With PBE, we obtain for ordered In0.5Ga0.5N in P-4m2, tetragonal (uniaxial strain ε = -1% along [100]) a c-axis lattice parameter of 4.872 Å, a ρ_calc of 6.410 g/cm³, a mean distance to the closest neighbouring atom of 2.036 Å, a shortest N nearest-neighbour distance of 1.992 Å, a longest N bond length in the first coordination shell of 2.164 Å and an average strain perpendicular to the loading direction of 0.267 %.
With RPBE, we obtain for Bi2LuAlO6 in R3, rhombohedral a calculated lowest direct bandgap of 3.224 eV.
Calculations on WMn in Pm-3m, cubic with PET-OMat-S (machine-learned potential) (remark: not the ground state) yield a cell volume per atom of 13.5 A^3/atom.
With LDA, we obtain for In2Al2NSb3 in R3m, rhombohedral a mean density of states in a window of roughly ±0.2 eV centred on EF of 0.224 states/eV per atom.
With LDA, we obtain for Ga3Al3P4As2 in Pmm2, orthorhombic an orientationally averaged effective hole mass (harmonic average) of 0.243 m_e.
Calculations on InGaAl2O6 in R3, rhombohedral (uniaxial strain ε = +2% along [0001]) with r²SCAN+D3(BJ) yield a cell volume per atom of 9.8 A^3/atom.
With PBE0+D3(BJ)-ATM, we obtain for 2H-carborundum (starting prototype: wurtzite) a calculated Eg of 3.89 eV. Measurements on it find a band gap of 3.3 eV (2H, indirect).
Calculations on titanium monosilicide (TiSi) in Cmmm, orthorhombic ((001) plane strained biaxially by +1.5%) with PBE yield a unit-cell edge length a of 3.709 Å, a lattice constant b of 4.251 Å, a c-axis lattice parameter of 3.766 Å, a ρ_calc of 4.248 g/cm³, a mean distance to the closest neighbouring atom of 2.643 Å and a shortest Si nearest-neighbour distance of 2.643 Å. Measurements on unstrained TiSi (Pnma) find a density of 4.21 g/cm³ (X-ray).
Calculations on Sn2Ge2Se3Te in P4/mmm with PET-OMAD-S (machine-learned potential) (remark: without LO-TO splitting) yield a highest optical phonon frequency at Γ of 148 cm^-1.
Calculations on LiGaF4 in P-43m, cubic with PBEsol (remark: without LO-TO splitting) yield a highest optical phonon frequency at Γ of 620 cm^-1.
With PET-OMat-S (machine-learned potential), we obtain for Pb5Ge11 in P3m1, trigonal ((0001) plane strained biaxially by +2%) a cell volume per atom of 30.8 A^3/atom.
Calculations on NiCu2Ru in P4/mmm, tetragonal with PBE yield a formation enthalpy of 0.29 eV/atom.
With HSE06@PBE, we obtain for In4AlGa3P6As2 in Pm, monoclinic ((001) plane strained biaxially by -0.8%) a calculated Eg of 0.86 eV.
With PBE, we obtain for HfTi2VO8 in Pmmm (+1.8% shear strain between [010] and [001]) a magnetization M of 0.08 Bohr magnetons per atom.
Calculations on a 2D form of ordered GaSe0.25S0.75 (uniaxially strained in-plane by +1.6%, normal to a shortest lattice vector, remaining dimensions unchanged) with HSE06@PBE (remark: doubtful) yield a VBM depth below vacuum of 6.57 eV.
Calculations on Ga2AlSbAs2 in Cm, monoclinic ((001) plane strained biaxially by -2%) with SCAN yield an average electron effective mass of 0.06 m_e.
With revPBE, we obtain for bcc nickel a mean density of states in a window of roughly ±0.2 eV centred on EF of 1.597 states/eV per atom, an average Fermi velocity of 2.787 10⁵ m/s, a spin polarisation in the vicinity of the Fermi level of -59.82 % and a highest spin moment of any atom of 0.561 μ_B. In experiments on Ni (Fm-3m), the ordered moment is 0.6 μB (for Ni, reduced to saturation at 0 K).
With PBEsol, we obtain for Cd5S2SeTe2 in R3m, rhombohedral a unit-cell edge length a of 4.344 Å, a c-axis lattice parameter of 53.34 Å, a ρ_calc of 5.488 g/cm³ and a mean distance to the closest neighbouring atom of 2.624 Å.
With vdW-DF, we obtain for CdInAlO4 in Imma, orthorhombic (applied [001]–[100] shear of +3.38%) a calculated Eg of 1.56 eV.
With HSE06@PBE, we obtain for ordered Ge0.25Si0.75 in R3m, rhombohedral a calculated lowest direct bandgap of 1.657 eV.
With PBE, we obtain for MnVAlSn2 in Cmce a magnetization M of 0.45 Bohr magnetons per atom.
Calculations on Pb4S2SeTe in P2/m, monoclinic ((001) plane strained biaxially by -1.5%) with optB88-vdW yield a cell volume per atom of 29.7 A^3/atom.
Calculations on Zn3InGaO6 in R3m with PBE yield an orientationally averaged effective hole mass (harmonic average) of 0.910 m_e.
Calculations on wurtzite BeS in P63mc with PBE0 yield a calculated Eg of 5.44 eV. In the lab, BeS (F-43m) shows a band gap of 5.5 eV.
With PBE, we obtain for HfZrGe2O8 in I-4, tetragonal (remark: doubtful) an orientationally averaged effective hole mass (harmonic average) of 1.498 m_e.
Calculations on W3TiS3Se5 in P3m1, trigonal with GFN1-xTB (tight binding) yield a stiffness matrix element C33 of 80.94 GPa and a stiffness matrix element C44 of 5.63 GPa.
With PBE0, we obtain for CaZn2P2 in P-3m1, trigonal ((10-10) plane strained biaxially by +3%) a calculated Eg of 1.87 eV.
Calculations on CoMnO3 in R-3, rhombohedral (uniaxial strain ε = +3% along [0001]) with PBEsol yield an average strain perpendicular to the loading direction of -0.916 %.
With LDA, we obtain for Ir2NiSi6 in P-3m1, trigonal a formation enthalpy of -0.52 eV/atom.
With PBEsol, we obtain for PdNiAg2 in Pmmm (spins alternating (010) planes) a highest spin moment of any atom of 0.470 μ_B.
With SevenNet-l3i5 (machine-learned potential), we obtain for Pb8S2Se3Te3 in Pmm2 (+2% uniaxial strain along [001]) a total energy per atom referenced to zero strain of 1.836 meV/atom and a uniaxial stress σ (positive in tension) of 0.866 GPa.
Calculations on antiperovskite Sr3PbO in Pm-3m, cubic with PBEsol yield a unit-cell edge length a of 5.116 Å, a ρ_calc of 6.026 g/cm³ and a mean distance to the closest neighbouring atom of 2.770 Å. Experimentally, it has a = 5.15 Å (antiperovskite).